GGA-PBEsol predicts that MnAl (manganese aluminum) (space group P4/mmm) (external pressure of 10 GPa) has a frequency of the lowest Γ-point optical mode (negative values denote imaginary frequencies) of 370.3 cm^-1. r2SCAN+D3(BJ)-ATM predicts that VAl (space group Cmmm) has an atomic volume of 13.9 Å³/atom. MGGAC predicts that cubic boron arsenide (space group F4̄3m) has a calculated band-gap energy of 1.77 eV. When it is measured, the band gap is 1.82 eV (cubic (zinc blende), single crystal, 300 K, UV-visible absorption). GGA-PBEsol predicts that ScHf₃Nb₂ (space group P6̄2m) (remark: without LO-TO splitting) has an ω_max(Γ) of 201 cm^-1. PET-OMat-S (machine-learned potential) predicts that Y₂Fe₂BC (space group Imma) has a bulk elastic modulus of 79 GPa. GGA-PBEsol gives LiAlSnPbO₆ (space group R3) a formation energy from the elements of -1.88 eV per atom. r2SCAN+SOC predicts that LaTlSe₂ (space group R3̄m) has a directional harmonic mean hole mass ⟨1/m_h*⟩⁻¹ of 0.325 m_e. HSE predicts that SrCdWMoO₈ (space group I4̄) has a calculated band-gap energy of 4.34 eV. r2SCAN+rVV10 gives Zr₈Fe₃Ge (space group P422) an atomic volume of 19.2 Å³/atom. vdW-DF3-opt2 gives Cu₂CdGeSe₃Te (space group Cm) (under uniaxial strain of +0.5% in the [010] direction) an atomic volume of 24.6 Å³/atom. DFT-LDA predicts that KNbO3 (space group Amm2) has a mean clamped-ion dielectric constant of 5.385 and a n_∞ (orientational average) of 2.321. When it is measured, the electronic permittivity is 4.5 (single crystal, at 1060 nm, square of refractive index at 1.06 um) and the refractive index is 2.2912 (single crystal, at 600 nm). HSE predicts that BaCaAuP (space group F4̄3m) has a calculated minimum direct band gap of 1.330 eV.